Compound	Space group	System	experiment	Theory	Remark	Computed E$_{g}$ (direct) [eV]
Rb$_{5}$TlC$_{2}$O$_{6}$F$_{2}$	Pm, No. 6	-	-	vdW-DF2	-	3.456
Rb$_{2}$OsO$_{2}$F$_{4}$	C2/m, No. 12	-	-	DFT-LDA	-	1.145
Sr2PbO4	I4/mmm	on the lattice of Sr2GeO4	unstrained Sr2PbO4 (orthorhombic Pbam): band gap 1.75 eV (powder, 300 K, UV-Vis diffuse reflectance)	HSE06 hybrid DFT	-	4.982
wurtzite aluminum phosphide	-	3 GPa	AlP (F-43m) at ambient pressure: smallest direct gap 3.6 eV (298 K)	AK13	-	3.680
Rb$_{2}$PdAsP	P2$_{1}$/m, No. 11	+2.4% biaxial strain in (001), no Poisson relaxation	-	DD-RSH-CAM	-	2.348
In2AlGaAs2Sb2	Pm	-	-	HSE06 hybrid DFT	-	0.588
NaBiO$_{2}$	C2/c, No. 15	-	-	WC	-	0.996
K$_{3}$TeO$_{3}$F$_{3}$	R3, No. 146	-	-	r2SCAN meta-GGA	-	3.553
yttrium niobate	C2/m, No. 12	-	YNbO4 (monoclinic fergusonite, C2/c): band gap 4.55 eV (powder, UV-vis diffuse reflectance)	HISS	-	6.338
InGa$_{3}$N$_{4}$	Pm, No. 6	-	InGa3N4 (alloy, P63mc): band gap 2.55 eV (film, 105 nm, 295 K, optical transmission)	evGW0@r2SCAN	-	2.299
LiInP	P-3m1	-	-	HSE06 hybrid DFT	-	1.287
Cs$_{3}$RbAu$_{2}$Bi$_{2}$	Pm, No. 6	-	-	revM11	-	4.774
InGaPSb	P3m1, No. 156	-	-	TASK	-	0.761
InAl2NP2	Imm2	+3% biaxial strain in the (001) plane, other dimensions held	-	HSE06 hybrid DFT	-	1.561
lithium oxide	Fm-3m, No. 225	+3% strain applied along the [001] axis	-	BEEF-vdW	-	5.264
KIF$_{2}$	P6$_{3}$/mmc, No. 194	-	-	DD-r2SCANH+SOC	-	5.046
InGa6P7	Imm2	+2.4% biaxial strain in the (001) plane	-	MS0	-	1.870
KNaLi$_{2}$S$_{2}$	P4mm, No. 99	-	-	HSE06 hybrid DFT	-	3.704
CdZn$_{5}$S$_{4}$Te$_{2}$	P3m1, No. 156	-	-	r2SCAN meta-GGA	doubtful: the gap is so narrow that the bands may be crossed or inverted	0.065
CsLi$_{2}$P	Pmmn, No. 59	-	-	DD-RSH-CAM	-	2.044
post-perovskite MgGeO3	Cmcm	+2.25% uniaxial strain along [010], other dimensions held	unstrained MgGeO3 (Pbca): optical gap 5.68 eV (polycrystal, 295 K, diffuse reflectance)	HLE17	-	3.142
Be4IrIn	F-43m	-	-	B3PW91	-	1.643
In$_{4}$PAs$_{2}$Sb	P-4m2, No. 115	-	-	HSE06 hybrid DFT	-	0.364
CuGePS	R3m	on the lattice of CuGePSe	-	HSEsol	doubtful	0.355